ordered CaMgAsI$_{0.5}$Br$_{0.5}$ (space group Pmm2) (superlattice with a 2 + 2 repeat) was studied in HSE06@PBE, where its calculated band gap equals 1.70 eV. ordered Mg$_{0.25}$Zn$_{0.25}$Cd$_{0.5}$O (space group P4/mmm) (superlattice with a 1 + 1 repeat) was studied in DFT (PBEsol), where its density equals 6.773 g/cm³, its mean distance to the nearest neighbour equals 2.262 Å, its lattice constant a equals 4.529 Å, its lattice constant c equals 4.525 Å, its mean distance from Zn to its 6 nearest neighbours equals 2.264 Å and its mean distance from Mg to its 6 nearest neighbours equals 2.264 Å. Within DFT-LDA, Nb3Hg (space group Pm-3n) is found to have a density of states within about 0.4 eV of the Fermi level of 1.252 states/eV per atom. Al$_{2}$B$_{2}$N$_{2}$AsP (space group P3m1) (superlattice with a 3 + 3 repeat) was studied in DFT (PBE), where its volume equals 12.1 Å³ per atom. HfZrCN (space group P3m1) was studied in vdW-DF-cx, where its volume equals 12.2 Å³ per atom. ordered SnS$_{0.25}$Se$_{0.5}$Te$_{0.25}$ (space group Pmmm) was studied in MACE-MPA-0 (machine-learned potential), where its volume equals 28.4 Å³ per atom. ordered Si$_{0.375}$Ge$_{0.375}$Sn$_{0.25}$ (space group Pm) (superlattice with a 1 + 1 repeat) was studied in MACE-MPA-0 (machine-learned potential), where its elastic Debye temperature equals 299.7 K. Within PBE+D3(BJ), MoReS$_{2}$Se$_{2}$ (space group Cm) is found to have a calculated band gap of 0.00 eV. ordered Cd$_{0.5}$Mg$_{0.5}$S$_{0.5}$Se$_{0.5}$ (space group P3m1) was studied in DFT (PBEsol), where its density equals 4.050 g/cm³, its mean distance to the nearest neighbour equals 2.497 Å, its lattice constant a equals 4.173 Å, its lattice constant c equals 6.737 Å and its mean distance from Mg to its 4 nearest neighbours equals 2.526 Å. Within PET-OMat-S (machine-learned potential), ordered NaBiS$_{1.5}$Te$_{0.5}$ (space group Cm) is found to have a formation energy of -0.67 eV per atom. Within MACE-MPA-0 (machine-learned potential), cubic perovskite LaAlO$_{3}$ is found to have a volume of 11.1 Å³ per atom. In the lab, it shows a volume of 11.11 Å³/atom (diffraction). NbWSe4 (space group P-6m2) was studied in DFT-LDA (remark: doubtful: it includes the strain energy of another functional's geometry), where its formation energy equals -0.74 eV per atom. Within DFT (PBEsol), ordered Hg$_{0.5}$Zn$_{0.5}$Se$_{0.5}$S$_{0.5}$ (space group P3m1) (remark: doubtful: the gap is so narrow that the bands may be inverted) is found to have a mean electron effective mass of 0.03 electron masses. Within DFT (PBEsol), NaMgSb (space group P4/nmm) is found to have a formation energy of -0.51 eV per atom. Within PET-OMat-S+D3(BJ) (machine-learned potential), an isolated sheet of ZrNBr (bilayer, parallel stacking, Br over Zr) is found to have a binding energy of the two layers of 0.308 J/m². Within PBE+D3(BJ), an isolated sheet of InBiPBr (remark: doubtful) is found to have a work function of 4.89 eV. Within DFT (r2SCAN), LaScAl2O6 (space group P4/mmm) (1 + 1 superlattice) is found to have a mean electron effective mass of 0.83 electron masses. Au$_{2}$Ni$_{2}$Pd$_{2}$InGe (space group P3m1) (superlattice with a 2 + 2 repeat) was studied in PET-OMat-S (machine-learned potential), where its formation energy equals 0.06 eV per atom. Within DFT (r2SCAN), TiTaW (space group Imma) is found to have a volume of 17.0 Å³ per atom. Within PBE+D3, an isolated sheet of CuAl$_{2}$S$_{4}$ (two monolayers in the same orientation, sulfur above sulfur) is found to have a density of states within about 0.2 eV of the Fermi level of 0.298 states/eV per atom and a binding energy of the two layers of 0.538 J/m². Within RPBE, TaNbC (space group P3m1) (remark: doubtful: it includes the strain energy of another functional's geometry) is found to have a formation energy of -0.61 eV per atom. Within DFT (PBE), ordered BaTe$_{0.5}$Se$_{0.5}$ (space group P4/nmm) (superlattice with a 2 + 2 repeat) is found to have a hole mass (harmonic mean over directions) of 0.381 m_e. Within DFT (PBEsol), ZrSnSe$_{2}$S$_{2}$ (space group Cmmm) (superlattice with a 3 + 3 repeat) is found to have a calculated band gap of 0.00 eV. ordered Mo$_{0.5}$W$_{0.5}$Ru$_{2}$Co (space group P$\bar{6}$m2) (superlattice with a 2 + 2 repeat) was studied in DFT-LDA, where its calculated band gap equals 0.00 eV.